Within r²SCAN, Ca substituting for Sc in Sc2InAlN4 in Cmmm (1 in 8) is found to have a lattice parameter a of 6.319 Å, a lattice parameter b of 8.957 Å, a c-axis lattice parameter of 3.143 Å, a mean distance between the dopant and its 6 nearest neighbours of 2.328 Å and a volume change per atom of 1.583 %.
Within r²SCAN, substitutional Te on the S site (TeS) (site 2 of 3) in wurtzite-stannite Cu<sub>2</sub>MnSiS<sub>4</sub> (1 in 16) is found to have a lattice parameter a of 7.558 Å, a lattice parameter b of 6.407 Å, a c-axis lattice parameter of 6.227 Å, a mean distance between the dopant and its 4 nearest neighbours of 2.551 Å and a volume change per atom of 2.437 %.
Within HSE06, SrSnGeO<sub>5</sub> in C2/c, monoclinic is found to have a lattice parameter a of 6.941 Å, a lattice parameter b of 9.301 Å and a c-axis lattice parameter of 7.343 Å.
V<sub>2</sub>RhPt in Cmmm, orthorhombic was studied in r²SCAN, where its lattice parameter a equals 5.397 Å, its lattice parameter b equals 7.536 Å and its c-axis lattice parameter equals 2.692 Å.
Within PBEsol, substitutional N on the O site (NO) in Ba<sub>2</sub>RuFeO<sub>6</sub> in Fm-3m, cubic (1 in 24) (remark: not the ground state; doubtful) is found to have a lattice parameter a of 7.938 Å, a mean distance between the dopant and its 2 nearest neighbours of 1.806 Å and a volume change per atom of 0.036 %.
alpha-GeTe was studied in r²SCAN, where its lattice parameter a equals 4.186 Å. Measurements on it find a = 4.165, c = 10.67 Å (rhombohedral distorted rocksalt, 309 K, hexagonal setting, neutron powder diffraction).
Within r²SCAN, ScV<sub>3</sub>B<sub>8</sub> in P6/mmm, hexagonal is found to have a lattice parameter a of 3.012 Å and a c-axis lattice parameter of 12.60 Å.
Within r²SCAN, substitutional Pt on the Rh site (PtRh) in Li<sub>3</sub>RhH<sub>4</sub> in Cmcm, orthorhombic (1 in 8) (remark: doubtful: two programs disagree under PBEsol) is found to have a lattice parameter a of 3.807 Å.
Within r²SCAN, I substituting for Te in Hg3Te2Cl2 in I213 (1 in 8) is found to have a lattice parameter a of 9.486 Å, a mean distance between the dopant and its 3 nearest neighbours of 2.900 Å and a volume change per atom of -0.090 %.
Within PBEsol, a thin film exposing the (110) face of WRu<sub>2</sub>Si (about 8 Å thick (on the ordered crystal's own axes)) is found to have a lattice parameter a of 4.026 Å, a lattice parameter b of 6.584 Å, an average nearest-neighbor distance ⟨d<sub>NN</sub>⟩ of 2.490 Å and a thickness excluding van der Waals radii of 6.419 Å.
Within r²SCAN, ScCoP in Pnma, orthorhombic is found to have a lattice parameter a of 6.250 Å, a lattice parameter b of 3.735 Å, a c-axis lattice parameter of 6.937 Å, a ρ<sub>calc</sub> of 5.532 g/cm^3, an average nearest-neighbor distance ⟨d<sub>NN</sub>⟩ of 2.399 Å and a minimum interatomic distance of 2.272 Å. Experiment gives it a = 6.268, b = 3.75, c = 7.05 Å (X-ray diffraction, on the paper's own axes).
A thin film exposing the (10-11) face of La<sub>3</sub>Y<sub>2</sub> (about 9 Å thick ({733} on the underlying cubic axes)) was studied in PBEsol, where its lattice parameter a equals 3.602 Å, its lattice parameter b equals 29.31 Å, its average nearest-neighbor distance ⟨d<sub>NN</sub>⟩ equals 3.442 Å and its thickness excluding van der Waals radii equals 8.261 Å.
Within r²SCAN, CsLaTe<sub>2</sub> in R3m, rhombohedral is found to have a lattice parameter a of 4.747 Å and a c-axis lattice parameter of 27.11 Å.
Within r²SCAN, S substituting for O (next to 2 Ni and 1 Te) in NiTeO4 in P21/c (1 in 24) is found to have a lattice parameter a of 5.577 Å, a lattice parameter b of 4.725 Å, a c-axis lattice parameter of 5.594 Å, a mean distance between the dopant and its 3 nearest neighbours of 2.205 Å and a volume change per atom of 3.113 %.
Within r²SCAN, substitutional F on the Cl site (FCl) (14-fold site) in YH<sub>6</sub>Cu<sub>3</sub>O<sub>6</sub>Cl<sub>3</sub> in P-3m1, trigonal (1 in 6) (remark: not the ground state) is found to have a lattice parameter a of 6.728 Å, a c-axis lattice parameter of 5.480 Å, a mean distance between the dopant and its 14 nearest neighbours of 2.742 Å and a volume change per atom of -2.934 %.
Substitutional Ca on the Sr site (CaSr) in SrIrGe<sub>2</sub> in C2/c, monoclinic (1 in 8) was studied in r²SCAN, where its lattice parameter a equals 4.512 Å, its lattice parameter b equals 17.42 Å, its c-axis lattice parameter equals 4.305 Å, its mean distance between the dopant and its 15 nearest neighbours equals 3.347 Å and its volume change per atom equals -0.698 %.
Substitutional Sr on the K site (SrK) in K<sub>2</sub>LiGaF<sub>6</sub> in Fm-3m, cubic (1 in 6) was studied in HSE06, where its lattice parameter a equals 8.084 Å, its mean distance between the dopant and its 12 nearest neighbours equals 2.764 Å and its volume change per atom equals 3.029 %.
MgSiPAs in I2<sub>1</sub>2<sub>1</sub>2<sub>1</sub>, orthorhombic was studied in HSE06, where its lattice parameter a equals 5.769 Å, its lattice parameter b equals 5.846 Å, its c-axis lattice parameter equals 10.42 Å, its ρ<sub>calc</sub> equals 2.991 g/cm^3, its average nearest-neighbor distance ⟨d<sub>NN</sub>⟩ equals 2.355 Å and its average distance d<sub>avg</sub> from Si to the 4 nearest atoms equals 2.301 Å.
Within r²SCAN, Ru substituting for In in zinc-blende InAs in F-43m (1 in 16) is found to have a lattice parameter a of 6.079 Å, a mean distance between the dopant and its 4 nearest neighbours of 2.380 Å and a volume change per atom of -1.403 %.
Ca<sub>2</sub>Au<sub>3</sub>Bi in P6/mmm, hexagonal was studied in r²SCAN (remark: doubtful: the k-mesh, or the interpolation on it, may be too coarse), where its lattice parameter a equals 9.664 Å and its c-axis lattice parameter equals 3.581 Å.
Within r²SCAN, substitutional Cd on the Y site (CdY) (site 2 of 2) in hexagonal YInO<sub>3</sub> in P6<sub>3</sub>cm, hexagonal (1 in 6) is found to have a lattice parameter a of 6.287 Å, a c-axis lattice parameter of 12.32 Å, a mean distance between the dopant and its 7 nearest neighbours of 2.431 Å and a volume change per atom of 0.071 %.
tarbuttite (HZn<sub>2</sub>PO<sub>5</sub>) was studied in r²SCAN, where its lattice parameter a equals 5.536 Å, its lattice parameter b equals 5.688 Å and its c-axis lattice parameter equals 6.479 Å. Measurements on it find a = 5.554, b = 5.699, c = 6.473 Å (powder X-ray diffraction, on the paper's own axes).
Within r²SCAN, substitutional Hg on the Ag site (HgAg) (site 1 of 2) in Ag<sub>2</sub>CuAsS<sub>4</sub> in I-4, tetragonal (1 in 8) is found to have a lattice parameter a of 5.715 Å, a c-axis lattice parameter of 10.42 Å, a mean distance between the dopant and its 4 nearest neighbours of 2.576 Å and a volume change per atom of 1.383 %.
Within r²SCAN, Pt<sub>3</sub>Pd<sub>5</sub> in R-3m, rhombohedral is found to have a lattice parameter a of 5.531 Å and a c-axis lattice parameter of 13.61 Å.